Calculated properties

ScInN2 in P3m1 (at 8 GPa) was studied in LAK, where its calculated energy band gap equals 2.19 eV.
SrSb2SnO6 in R3 (+4.5% uniaxial strain along [0001], other dimensions held) was studied in hybrid DFT (HSE06), where its calculated energy band gap equals 4.37 eV.
Na2Ag2Cl3Br in P4/mmm was studied in DD-r2SCANH, where its calculated energy band gap equals 3.81 eV.
HfVSi in P4/nmm was studied in hybrid DFT (HSE06), where its calculated energy band gap equals 0.00 eV.
Within HSE06+D3(BJ), CaCdAsCl in R-3m is found to have a calculated energy band gap of 1.93 eV.
Within r2SCAN+SOC, K3Rh3Te5Se in Cm is found to have a calculated energy band gap of 0.53 eV.
BaCaCuAg in Amm2 was studied in DFT (r2SCAN), where its calculated energy band gap equals 0.00 eV.
Within hybrid DFT (HSE06), Ba2AuIn3 in Cm (under biaxial strain of +1.5% in the (001) plane) is found to have a calculated energy band gap of 0.00 eV.
Within hybrid DFT (HSE06), Ba2Ga2TaNbO10 in P-1 (under biaxial strain of +2.4% in the (001) plane) is found to have a calculated energy band gap of 4.61 eV.
KNaZnTe2 in I-4m2 was studied in GW (G₀W₀@r2SCAN), where its calculated energy band gap equals 2.22 eV.
Within hybrid DFT (HSE06), Nb2Mo3N5 in P-6m2 is found to have a calculated energy band gap of 0.00 eV.
Cd2MgHg2ZnS6 in Cm (-3% (001) biaxial strain, out-of-plane dimension fixed) was studied in SCAN, where its calculated energy band gap equals 1.24 eV.
Within BLYP+U, Sr2RuHgO6 in C2/m (lattice fixed to that of Sr2RuZnO6) is found to have a calculated energy band gap of 0.00 eV.
Within GLLB-SC, In2SbGaAlAs5 in Cm (under uniaxial strain of +4.5% in the [001] direction) is found to have a calculated energy band gap of 0.59 eV.
Within hybrid DFT (HSE06), RbMgAgTe2 in I-4m2 is found to have a calculated energy band gap of 2.33 eV.
Sr2CuO3 in Immm (under biaxial strain of +1% in the (010) plane) was studied in hybrid DFT (HSE06), where its calculated energy band gap equals 0.00 eV. When unstrained Sr2CuO3 (single-chain cuprate, Immm) is measured, the band gap is 1.5 eV.
Within hybrid DFT (HSE06), MgZr3 in I4/mmm (+1.5% (001) biaxial strain, out-of-plane dimension fixed) is found to have a calculated energy band gap of 0.00 eV.
K3NaSe2 in P-4m2 (lattice fixed to that of K3NaTe2) was studied in DFT (r2SCAN), where its calculated energy band gap equals 2.06 eV.
Within hybrid DFT (HSE06), MgPt2In in I4/mmm (under biaxial strain of +1.5% in the (001) plane) is found to have a calculated energy band gap of 0.00 eV.
Within mBEEF, LiC2O2 in C2/m (under biaxial strain of +1% in the (010) plane) is found to have a calculated energy band gap of 2.65 eV.
Within hybrid DFT (HSE06), KRb3Sr4Bi4 in I4mm (under biaxial strain of +2.4% in the (001) plane) is found to have a calculated energy band gap of 1.06 eV.
Within BEEF-vdW, Cd4ZnSe2Te3 in Imm2 is found to have a calculated energy band gap of 0.42 eV.
C54 TiSi2 (under uniaxial strain of +1.2% in the [001] direction) was studied in r2SCAN+rVV10, where its calculated energy band gap equals 0.00 eV. In the lab, unstrained TiSi2 (face-centred orthorhombic, Fddd) shows a band gap of 0 eV (a metal, no gap).
Within DFT (r2SCAN), In2Al3As3Sb2 in R3m (remark: doubtful: the gap is so narrow that the bands may be crossed or inverted) is found to have a calculated energy band gap of 0.07 eV.
Ni3AgN in Pm-3m (under biaxial strain of +1.5% in the (001) plane) was studied in PBEsol+DMFT, where its calculated energy band gap equals 0.00 eV.
Nb3ZrTi2N6 in P4/mmm was studied in hybrid DFT (HSE06), where its calculated energy band gap equals 0.00 eV.
In2SiO5 in Cmcm was studied in hybrid DFT (HSE06), where its calculated energy band gap equals 3.42 eV.
SrPdF6 in Fm-3m was studied in LDA (VWN), where its calculated energy band gap equals 2.06 eV.
YAgSe2 in P-421m was studied in DD-r2SCANH, where its calculated energy band gap equals 2.09 eV.
MnCoNiSn in F-43m (on the lattice of MnCoNiAl) was studied in DFT (PBEsol), where its calculated energy band gap equals 0.00 eV.
Within DFT (PBEsol), ZrNbTiN3 in P6322 is found to have a calculated energy band gap of 0.00 eV.
MgAl2Se3S in Cm was studied in hybrid DFT (HSE06), where its calculated energy band gap equals 3.03 eV.